With DFT (PBEsol), we obtain for dilithium disulfide (LiS) (P6$_3$/mmc) (+1.5% isotropic strain within the (0001) plane) an electron effective mass of 0.57 m_0. With DFT (PBEsol), we obtain for Cu$_2$SO$_3$ (P2$_1$/c) (+1.6% isotropic strain within the (010) plane) an electron effective mass of 1.71 m_0. In experiments on SrTiO3 (Pm-3m), the electron mass is 1.8 mₑ (roughly, a density-of-states mass, at light doping, below 9 K, from the electronic specific heat, on Nb-doped single crystals). Calculations on cubic strontium titanium trioxide with r2SCAN meta-GGA yield an electron effective mass of 0.60 m_0. Calculations on Hf$_3$Si$_3$N$_8$ (R3) (under biaxial strain of +4.5% in the (0001) plane, other dimensions fixed) with DFT (PBEsol) yield an electron effective mass of 1.91 m_0.